K2FeF5 (C2/m): calculated and measured properties

Volume
- lab: 15.10 Å³/atom (296 K, diffraction)
- calculated, r2SCAN+U: 14.89 Å³/atom
- calculated, GGA-PBE: 15.95 Å³/atom
- calculated, PBE+U: 15.89 Å³/atom
- calculated, r²SCAN: 14.83 Å³/atom